| Crystal | Space group | Case | measured | Theory | Remark | Result |
|---|---|---|---|---|---|---|
| monoclinic Ca1 Fe1 O1 Se1 | P21, #4 | - | Ca1 Fe1 O1 Se1 (Cmc21): ordered moment = 3.52 μB (for Fe, 5 K, powder neutron diffraction) | r2SCAN+rVV10 | doubtful: differences from other cells or methods may come from unequal k-meshes, smearings or other settings | largest spin moment on one atom 3.152 μB |
| trigonal Hg1 Mg4 Te6 Zn1 | P3m1, #156 | - | - | B3LYP | - | elastic constant C33 65.87 GPa; elastic constant C44 13.11 GPa; Poisson's ratio (Hill average) 0.309; longitudinal speed of sound in a polycrystal 3.505 km/s; transverse speed of sound in a polycrystal 1.842 km/s; elastic Debye temperature 188.3 K |
| trigonal Br3 Cs1 K2 | P-3m1, #164 | - | - | r2SCAN | - | static dielectric constant 5 |
| GaAlSb2 | P3m1 | +2% uniaxial strain along [0001], other dimensions held | - | M08-HX | - | computed band gap 3.1 eV |
| hexagonal As1 Au1 C2 Ti4 | P-6m2, #187 | - | - | OFR2 | doubtful: it includes the strain energy of another functional's geometry | formation energy -0.9 eV per atom |
| tetragonal Cd1 Pb2 Sn1 Te4 | P4mm, #99 | - | - | HSE06 | without LO-TO splitting | highest zone-center phonon frequency 123 cm⁻¹ |
| orthorhombic Ge2 Pb2 Sn1 | Imm2, #44 | - | - | optPBE-vdW | - | computed band gap 0.0 eV |
| trigonal Ba1 Ga1 O1 P1 | P3m1, #156 | - | - | r2SCAN | - | hole mass (harmonic mean over directions) 0.258 m_e |
| monoclinic C3 V2 W1 | Cm, #8 | - | - | PBEsol | - | lowest optical phonon at the zone centre (negative if imaginary) 189.1 cm⁻¹; electron-phonon coupling constant λ 0.860; electrons' mean free path at 300 K 1.875 nm |
| 4H-ZnS | - | ε_[11-20] = +1%, uniaxial | unstrained ZnS (4-layer polytype, P63mc): volume = 19.81 Å³/atom (diffraction) | LDA | - | volume 19 Å³ per atom |
| LaYRhGe | Amm2 | - | - | HSE06 | without LO-TO splitting | highest zone-center phonon frequency 196 cm⁻¹ |
| wurtsalt ZnZrN2 | P3m1 | - | - | HSE06+BSE | - | refractive index at 589 nm with excitons 3.030 |
| tetragonal C4 N2 Ta3 Ti3 | P4mm, #99 | - | - | r2SCAN | - | density of states within about 0.4 eV of the Fermi level 0.340 states/eV per atom |
| ferroelectric LiNbO3 | - | - | optical gap = 3.68 eV (direct, stoichiometric composition) | LDA | - | computed band gap 3.6 eV |
| tetragonal Ce1 Mg1 Sn1 | I4/mmm, #139 | +1% equibiaxial strain in (100) | - | PET-OMat-S (machine-learned potential) | - | energy relative to the unstrained cell 1.516 meV/atom; mean in-plane stress, positive in tension 0.852 GPa |
| trigonal As3 Ga2 In4 Sb3 | P3m1, #156 | +1% uniaxial deformation along [1-100], cell otherwise fixed | - | HISS | - | energy relative to the unstrained cell 0.590 meV/atom; uniaxial stress, positive in tension 0.847 GPa |